DFT results

Q: What does r²SCAN+U+rVV10 give for CrO(PO4) (space group P4/n)?
A: The net magnetic moment μ is 0.1 μB per atom.

Task: estimate the HSE06 result for ZrTaO4 (space group P2_1/c).
Answer: cell volume per atom 12 A^3/atom

Q: What does a learned potential, harmonic, on a structure that the potential relaxed and DFT didn't give for Li24FeNb7O32 (space group R3m) (element: Fe)?
A: The frequency of the softest zone-centre optic mode with a machine-learning interatomic potential (negative when imaginary) is 122 cm^-1, the MLIP highest zone-center phonon frequency without the non-analytical correction is 846 cm^-1, the lowest cell-doubling zone-boundary phonon frequency (MLIP, imaginary modes shown as negative) is 81 cm^-1, the most negative phonon frequency (MLIP, 0 if no imaginary modes) is 0 cm^-1, the upper limit of the phonon spectrum predicted by an ML potential is 862 cm^-1 and the mean phonon frequency ⟨ω⟩ (MLIP) is 390 cm^-1.

Q: What does r²SCAN+U give for CsCrV2O7 (space group P2/c)?
A: The bulk modulus B_0 is 69 GPa.

Q: What does r²SCAN give for a (11-2)-oriented surface of HgO2 (mercury peroxide) (space group C2/m)?
A: The surface energy per unit area is 0.4 J/m2.

Q: What does PBE0 give for CoGa15Si16O48 (space group P31m) (remark: the magnetic order is undecided)?
A: The largest atomic magnetic moment is 2.35 Bohr magnetons and the saturation magnetization is 0.03 T.

Task: estimate the r²SCAN+rVV10 result for a (011)-oriented surface of I3Br (space group P-1).
Answer: surface energy per unit area 0.1 J/m2

Q: What does evGW0 give for orthorhombic silver indium sulfide?
A: The computed energy gap is 1.8 eV.
In experiments on AgInS2 (Pna21), the band gap is 1.98 eV (300 K, polarized electroreflectance).

Task: estimate the HSE06 result for NiC8O2N6H12S2 (space group P2_1/c).
Answer: computed direct band gap 5.31 eV

Q: What does r²SCAN+rVV10 give for RaAg2GeS4 (space group I-42m)?
A: The cell volume per atom is 24 A^3/atom.

Q: What does r²SCAN give for the (130) surface of Ba5Pd3 (space group C2/m)?
A: The surface energy per unit area is 0.4 J/m2.

Q: What does HSE06 give for La2NpO6 (space group C2/m)?
A: The computed direct band gap is 2.52 eV, the crystallographic density D_x is 7.92 g/cm³ and the decomposition energy (negative if stable) is 56 meV per atom.

Q: What does r²SCAN+rVV10 give for the (100) surface of Hg8Cd3MoTe12 (space group P1)?
A: The surface energy per unit area is 0.3 J/m2.

Q: What does G0W0@r²SCAN (with r²SCAN's spin-orbit coupling added) give for SrCaGe (space group Pnma)?
A: The computed minimum direct band gap (G0W0+SOC) is 1.01 eV and the computed E_g,dir − E_g (G0W0+SOC) is 0.02 eV.

Task: estimate the LDA result for Hf2Zr2O (space group P4/mmm).
Answer: crystallographic density D_x 10.60 g/cm³, decomposition energy (negative if stable) 22 meV per atom and N(E_F) 0.68 per eV per atom

Q: What does r²SCAN+rVV10 give for K3Sb2Cl9 (space group Pnma)?
A: The crystallographic density D_x is 2.67 g/cm³, the decomposition energy (negative if stable) is 29 meV per atom and the cohesive energy per atom is 3.06 eV atom⁻¹.